DFT results

NaBiBe4N4 (I422) by r2SCAN => mean atomic volume 10.8 A^3/atom
LuTa3N4 (P63/mmc) by r2SCAN => mean atomic volume 11.1 A^3/atom
MgFeO3 (R3) by r2SCAN => mean atomic volume 9.8 A^3/atom
Ti5ZnSb3 (P63/mcm) by PBEsol => mean atomic volume 17.2 A^3/atom
TbAgIn (P63/mmc) by r2SCAN => mean atomic volume 23.4 A^3/atom
Dy4Ir7Sb6 (Im-3m) by PBE => mean atomic volume 20.0 A^3/atom
Li2AlMoO4 (P2/c) by r²SCAN+U => mean atomic volume 8.9 A^3/atom
RbBeAs (C2/m) by r²SCAN+rVV10 => mean atomic volume 27.5 A^3/atom
Nb4Hg (R-3m) by r2SCAN => mean atomic volume 18.6 A^3/atom
Ba2MgCdGe2 (Pmc21) by PBE => mean atomic volume 28.8 A^3/atom
BaRuP (P4/nmm) by r²SCAN+rVV10 => mean atomic volume 26.9 A^3/atom
B1 RbBr by HSEsol => mean atomic volume 40.1 A^3/atom [measured: volume 40.65 Å³/atom (diffraction)]
TlCdCl3 (P4/mmm) by r²SCAN+rVV10 => mean atomic volume 25.8 A^3/atom [measured: TlCdCl3 (Pnma): volume 26.44 Å³/atom (diffraction)]
HfZrBr4 (P-6m2) by r²SCAN+rVV10 => mean atomic volume 24.4 A^3/atom
1T-VBr2 by r2SCAN => mean atomic volume 26.7 A^3/atom
CaBe3O4 (C2221) by r2SCAN => mean atomic volume 9.2 A^3/atom
RbIn2Cl2F5 (I4/mmm) by r2SCAN => mean atomic volume 20.9 A^3/atom
LiNiMn2O6 (C2/m) by r2SCAN => mean atomic volume 10.3 A^3/atom
SnI3 (R-3) by r²SCAN+rVV10 => mean atomic volume 39.8 A^3/atom
CsNaHgTe2 (I-4m2) by r2SCAN => mean atomic volume 36.6 A^3/atom
MoP2O7 (P21) by r²SCAN+U => mean atomic volume 13.8 A^3/atom [measured: MoP2O7 (Pa-3): volume 12.53 Å³/atom (diffraction)]
Ca2RuO3Cl (Pc) by r²SCAN+rVV10 => mean atomic volume 14.2 A^3/atom
MnSnO3 (R3c) by r²SCAN+U => mean atomic volume 11.8 A^3/atom [measured: MnSnO3 (R-3): volume 12.02 Å³/atom (diffraction)]
ZrPt (Pm-3m) by PBE => mean atomic volume 18.9 A^3/atom [measured: volume 18.13 Å³/atom (diffraction)]
PdCuAu (I4mm) by r2SCAN => mean atomic volume 14.6 A^3/atom
Y2MgCrO6 (P21/c) by PBE => mean atomic volume 11.2 A^3/atom
MgFeF6 (P42nm) by r²SCAN+U => mean atomic volume 12.2 A^3/atom
Ba3TiTc2O9 (P4/mmm) by r2SCAN => mean atomic volume 13.0 A^3/atom
La2MgGe2 (P4/mbm) by r2SCAN => mean atomic volume 26.1 A^3/atom
AlOF (Pmn21) by r2SCAN => mean atomic volume 9.3 A^3/atom
In6CrO12 (R-3) by r2SCAN => mean atomic volume 11.9 A^3/atom
Na2AuP (Cmcm) by HSEsol => mean atomic volume 21.1 A^3/atom